Computed values

With SevenNet-l3i5 (machine-learned potential), we obtain for SiGe5N8 [R-3m] (remark: without LO-TO splitting) a top zone-centre optical mode of 839 1/cm.

With PET-OMat-S+D3(BJ) (machine-learned potential), we obtain for wurtzite indium mononitride [P63mc] (remark: without LO-TO splitting) a top zone-centre optical mode of 556 1/cm. Experimentally, InN (F-43m) has a highest zone-centre phonon of 457 cm⁻¹ (film, Raman scattering).